First-principles data

Crystal & Symmetry & System & Method & Remark & Result & experimental value \\
\hline
tetragonal Ag2CdGeS4 & I-4 & - & GGA-PBEsol & without LO-TO splitting & maximum zone-center phonon frequency (no LO-TO splitting) 357 cm-1 & - \\
orthorhombic Mg4Al & Immm & - & BEEF-vdW & - & cell volume per atom 21.4 Å³ per atom & - \\
HP3-silicon(IV) sulfide & - & +0.8% biaxial strain in the (110) plane & PET-OMAD-S+D3(BJ) (machine-learned potential) & - & κl,avg (300 K) 9.391 W/mK; lattice thermal conductivity κ⊥ (normal to c) at 300 K 8.017 W/mK; c-axis κ_lat at 300 K 12.14 W/mK; orientation-averaged phonon thermal conductivity at 300 K for isotopically pure material 9.542 W/mK & - \\
tetragonal Co4Ni4AsP3 & I4mm & - & WC & doubtful: it includes the strain energy of another functional's geometry & excess enthalpy over a mechanical mixture of P4/nmm CoNiP and P4/nmm CoNiAs 8.452 meV atom⁻¹ & - \\
LaRh2PtB & P4/mmm & - & PBEsol+U & - & DOS near EF (about ±0.2 eV) 0.174 states/eV per atom & - \\
monoclinic N (elemental nitrogen) & C2/c & -2% uniaxial strain along [001] & revPBE0 & - & calculated minimum direct energy gap 10.54 eV & N2 (Pa-3): optical gap = 8.5 eV (film, 6 K, VUV absorption) \\
triclinic Al4Te3SeAt4 & P1 & - & HISS & doubtful: it includes the strain energy of another functional's geometry & excess enthalpy over a mechanical mixture of C2/m AlSeAt and C2/m AlTeAt 3.497 meV atom⁻¹ & - \\
AgZnSn & F-43m & - & HSE & - & cell volume per atom 21.8 Å³ per atom & - \\